Computed values

tetragonal Cu2Bi2YO4Se2 (I4/mmm, #139) by r2SCAN → cell volume per atom 16.9 Å^3/atom; vs experimental value: volume 16.58 Å³/atom (diffraction)
monoclinic TiK2S3 (C2/c, #15) by r²SCAN+rVV10 → cell volume per atom 25.9 Å^3/atom
triclinic SnK2Se3 (P-1, #2) by r²SCAN+rVV10 → cell volume per atom 32.5 Å^3/atom
trigonal Nb3Cl8 (P-3m1, #164) by r²SCAN+rVV10 → cell volume per atom 21.9 Å^3/atom